First-principles data

Sc$_2$VAsO$_8$ [No. 38] (+2.25% biaxial strain in (001), no Poisson relaxation) was studied in hybrid DFT (HSE06), where its calculated minimum direct band gap equals 4.967 eV, its median optical excitation energy equals 9.473 eV and its average in-plane stress (tensile positive) equals 5.032 GPa.

Within HSE03, HfTa3SiC2 [Cmcm] is found to have a D(E) averaged from about 0.4 eV below to about 0.4 eV above E$_F$ of 0.315 states/eV per atom.

Within r2SCAN+D4, C$_{10}$H$_{24}$Cu$_2$N$_4$O$_8$ [No. 2] (at p = 1 GPa) (remark: not the ground state) is found to have a cell volume per atom of 7.9 Å³/atom. Experiment gives C10H24Cu2N4O8 (P-1) at ambient pressure a volume of 8.57 Å³/atom (123 K, diffraction).

C$_3$H$_5$N$_9$ [No. 2] (+3% biaxial strain in (001), no Poisson relaxation) was studied in r2SCAN+D3(BJ)-ATM, where its calculated minimum direct band gap equals 3.795 eV.